DFT results

1. Cu₃AgCl₄ (I-42m), -0.8% biaxial strain in the (001) plane: GFN1-xTB (tight binding) energy relative to the unstrained structure 0.292 meV per atom, mean in-plane stress σ∥ (positive = tensile) -0.261 GPa
2. hexagonal GeSb4Te7 (P-3m1), +1.5% uniaxial strain along [11-20]: rVV10 (remark: doubtful: the gap is so narrow that the bands may be crossed or inverted) calculated direct gap Eg,dir 0.101 eV
3. Hg₇S₃Te₄ (Imm2): PBEsol shear modulus (VRH average) 14.56 GPa, E_Hill 39.55 GPa, Poisson's ratio νH in the Hill approximation 0.358, longitudinal wave speed cL in a polycrystal 2.891 km/s, S-wave velocity of the polycrystalline material 1.358 km/s, elastic Debye temperature θD 146.1 K
4. P (Amm2), +2% biaxial strain in the (001) plane, other dimensions held: r2SCAN+D3(BJ) calculated direct gap Eg,dir 1.253 eV; vs lab value: unstrained P (orthorhombic layered black phosphorus, Cmce): band gap 0.3 eV (electrical measurements)
5. NaInO2 (P63/mmc), on the lattice of NaYO2: AM05 ⟨ε∞⟩ 4.123, direction-averaged n(0) 2.030, ne − no -0.287
6. Hf2ZrSiO8 (I-42m): r2SCAN volume 10.6 Å³/atom
7. Mg2YNi2 (I4/mmm): PET-OMat-S (machine-learned potential) volume 18.3 Å³/atom
8. SrCu₃O₄ (Cmmm), -1% uniaxial strain along [010]: MACE-MPA-0 (machine-learned potential) volume 13.8 Å³/atom
9. TiSnPtSe₆ (P3m1), +2.4% biaxial strain in the (0001) plane: optB88-vdW mean density of states in a window of roughly ±0.2 eV centred on EF 0.321 states/eV per atom, energy relative to the unstrained structure 10.39 meV per atom, mean in-plane stress σ∥ (positive = tensile) 2.869 GPa
10. Rb2TeBr6 (I4/m): PBEsol E_form -1.20 eV atom⁻¹
11. Hg₄BeS₄Se (R3m): HSE06 electron band mass 0.09 m0
12. TiZr₄Zn₃ (P4/mmm): PET-OMat-S (machine-learned potential) c44 65.98 GPa, Poisson's ratio νH in the Hill approximation 0.346, longitudinal wave speed cL in a polycrystal 4.599 km/s, S-wave velocity of the polycrystalline material 2.230 km/s, elastic Debye temperature θD 278.9 K
13. CsRb₃AuI₂Cl (Pm): PBEsol shear modulus (VRH average) 5.57 GPa, E_Hill 14.42 GPa, ω_max(Γ) of the simulation cell 104.6 cm^-1, alloy formation enthalpy from the P2/m parent compounds Rb₄AuI₂Cl and Cs₄AuI₂Cl 2.159 meV per atom, Poisson's ratio νH in the Hill approximation 0.294, longitudinal wave speed cL in a polycrystal 2.160 km/s
14. SrLa₂TiO₆ (R-3): r2SCAN volume 14.7 Å³/atom
15. La4Pt2Cu3Ag3 (Fmm2): rev-vdW-DF2 calculated band-gap energy 0.00 eV
16. LaRu₂SiAs (I4mm): AM05 mean density of states in a window of roughly ±0.2 eV centred on EF 0.445 states/eV per atom
17. Ag5Al (P4/mmm), +1.5% uniaxial strain along [100]: PBEsol frequency of the lowest Γ-point optical mode (negative values denote imaginary frequencies) 60.72 cm^-1
18. HfTiMoCu (P4mm): r2SCAN (remark: without LO-TO splitting) ω_max(Γ) 276 cm^-1
19. NaCl-type HgS: HISS calculated band-gap energy 0.00 eV; vs lab value: HgS (P3121): band gap 2.0 eV (red form)
20. PtFe3 (R-3m): HSE12s magnetic moment 2.61 μ_B/atom; vs lab value: PtFe3 (Cu3Au (L1_2) type, ordered, Pm-3m): saturation moment per atom 2.2 μB (extrapolated to 0 K, magnetization)
21. Cu₂CdTiS₄ (I-42m), -1.5% uniaxial strain along [100]: PBEsol (remark: doubtful) low-frequency dielectric constant 14.7
22. Pb₄Se₂STe (Cm): HSE06 unit-cell edge length a 14.56 angstrom, lattice constant b 4.386 angstrom, c lattice constant 7.593 angstrom, calculated density 7.969 g/cc, average nearest-neighbor distance 3.048 angstrom, β (conventional cell) 99.94 degrees
23. Al₃AsSb₂ (P3m1), -1.6% biaxial strain in the (0001) plane: HSE06 calculated direct gap Eg,dir 1.192 eV
24. MgZrRhIn (F-43m): PBEsol elastic Debye temperature θD 253.9 K
25. SrZn₂Y (Fm-3m): PBEsol compression modulus 46 GPa
26. RaTe2 (C2/c): PBEsol S-wave velocity of the polycrystalline material 1.260 km/s, elastic Debye temperature θD 121.3 K
27. CsCl-type MgSc: PET-OMAD-S (machine-learned potential) shear modulus (VRH average) 23.13 GPa, E_Hill 59.61 GPa, c11 56.01 GPa, c12 42.52 GPa, c44 49.28 GPa, Poisson's ratio νH in the Hill approximation 0.289
28. Cu2HgSiSeTe3 (Cm), -1.2% uniaxial strain along [100]: PET-OMAD-S (machine-learned potential) volume 26.0 Å³/atom
29. ZrAuAl (P6₃/mmc), +3% uniaxial strain along [11-20]: r2SCAN volume 18.5 Å³/atom
30. normal spinel Mg₂SnO₄: HSE06 calculated band-gap energy 3.82 eV
31. BaGeP2Se8 (C2/m): PBEsol mean density of states in a window of roughly ±0.4 eV centred on EF 0.316 states/eV per atom
32. CrB-type YGe, -3.6% uniaxial strain along [100], other dimensions held: HSE06 (remark: doubtful) energy relative to the unstrained structure 15.15 meV per atom